Computed values

HSE06 hybrid DFT gives Ba5SrMo4O18 [C2] a net spin moment of 0.00 μ_B/atom.

r2SCAN meta-GGA predicts that a dilute Be solute in ScZr5N4 [C2/m] has a dilute heat of solution of Be of 1.35 eV, an enthalpy of solution of Be at saturation of 1.72 eV and a volume change per Be solute atom of 7.7 Å³.

r2SCAN meta-GGA gives a neutral silver vacancy in orthorhombic AgPS [#62] (Ag-rich conditions) a formation energy E_f of 0.29 eV.

r2SCAN meta-GGA gives θ-Al2O3 [C2/m] an ε_∞ (r2SCAN) of 2.97. In experiments on Al2O3 (amorphous), the electronic permittivity is 3.2.

r2SCAN meta-GGA predicts that trigonal Hg₇Mg₂ [#164] has a volumetric mass density of 11.44 g/cm³, an energy relative to competing phases of 36 meV per atom, a cohesive energy E_c of 0.80 eV per atom and a N(E_F) of 0.37 per eV per atom.

r2SCAN+U gives monoclinic Ti₂In₃FeO₁₀ [#4] a cell volume per atom of 11.4 Å3/atom.

r2SCAN+rVV10 gives tetragonal Cu₂LaSb₂ [#129] a B_0 of 83 GPa.

r2SCAN meta-GGA predicts that tetragonal Bi₂YO₄Br [#123] has a static relative permittivity ε_s entering the polaron model of 24.0 and a ⟨ħω_LO⟩ of 44 meV.

r2SCAN meta-GGA predicts that DyHg3 [P63/mmc] has an E_f of -0.43 eV per atom.

r2SCAN meta-GGA gives silver in an interstitial position in monoclinic ordered MgSnAs₁.₅P₀.₅ [#5] a partial atomic volume of a single added Ag atom of 23.1 Å³ and a Δμ_tot of the cell upon incorporation of a single Ag atom of 0.00 μ_B.

r2SCAN meta-GGA predicts that orthorhombic Ga₈Ir₃Tb₃ [#71] has a cell volume per atom of 17.9 Å3/atom.

BEEF-vdW, on RPBE's structures gives the (111) surface of C54 TiSi2 [Fddd] an energy of adsorption E_ad of oxygen at the BEEF-vdW level of -1.06 eV.

r2SCAN, without spin-orbit coupling, averaged at 300 K, over all directions predicts that cubic magnesium telluride (MgTe) [#216] has a ⟨m_h*⟩ of 0.98 mₑ.

HSE06+D3 gives tetragonal In₂GeS [#122] a calculated bandgap energy of 0.81 eV.

DD-r2SCANH with spin-orbit coupling gives monoclinic ordered CuGaSe₁.₅S₀.₅ [#5] a calculated bandgap energy of 1.46 eV. In experiments on CuGaSe1.5S0.5 (alloy, I-42d), the band gap is 1.87 eV (experimental value quoted from Samanta).

r2SCAN, without spin-orbit coupling, over all directions gives SrGaAsO [P63mc] an effective mass of electrons of 0.14 mₑ.

r2SCAN meta-GGA gives tetragonal In₅RhGd [#123] a formation energy E_f of the most favorable swap defect between two different elements of 2.28 eV.

r2SCAN meta-GGA predicts that tetragonal Ru₂RbS₂ (001) [#139] has a surface formation energy of 0.37 J/m^2.

r2SCAN meta-GGA predicts that Mn3Co4Ga [I4/mmm] has a formation energy E_f of the most favorable swap defect between two different elements of -0.44 eV.

r2SCAN+rVV10 gives shandite SnInCo₃S₂ (10-17) (non-spin-polarized) (remark: may be polar) a surface formation energy of 1.53 J/m^2.

r2SCAN meta-GGA predicts that the (11-20) surface of AgCuAl2O4 [P-6m2] has a surface formation energy of 1.45 J/m^2.

r2SCAN meta-GGA predicts that monoclinic V₄₇PdN₂₄ [#8] has a G of 145 GPa and a Young's modulus of 372 GPa.

HSE06 hybrid DFT predicts that chalcopyrite zinc silicon diarsenide has a net spin moment of 0.00 μ_B/atom.

r2SCAN meta-GGA predicts that Y2GaS [Cmcm] has a cell volume per atom of 22.5 Å3/atom.

r2SCAN+rVV10 gives the (101) surface of FeB-type YPt [Pnma] a work function Φ of 2.78 eV.

r2SCAN meta-GGA gives monoclinic Al₂Ca₃As₄ (20-1) [#15] (remark: may be polar) a surface formation energy of 0.76 J/m^2.

r2SCAN meta-GGA predicts that monoclinic AuBi₃O₆ [#10] has a volumetric mass density of 9.87 g/cm³, an energy relative to competing phases of 24 meV per atom and a cohesive energy E_c of 3.75 eV per atom.

r2SCAN meta-GGA gives orthorhombic AlFe₂Th [#51] a G of 36 GPa and a Young's modulus of 94 GPa.

the study of a defect (r2SCAN, against HSE06's band edges) predicts that hydrogen in an interstitial position in tetragonal ordered Mg₀.₅Zn₀.₅S [#115] has a ΔE_f of the defect at midgap under optimal growth conditions for its formation of 1.80 eV.

r2SCAN meta-GGA predicts that tetragonal ordered Ag₂Mg₀.₈₇₅Hg₀.₁₂₅O₄ [#82] (non-spin-polarized) has a cell volume per atom of 11.6 Å3/atom.

r2SCAN meta-GGA predicts that cubic Rh₂HgS₄ (100) [#227] (remark: may be polar) has a surface formation energy of 0.89 J/m^2.

the study of adsorption in HSE06 (starting from r2SCAN's structures) predicts that tetragonal GaHf₂Sb₃ (001) [#115] has a hybrid-DFT (HSE06) adsorption energy for *H of -0.054 eV.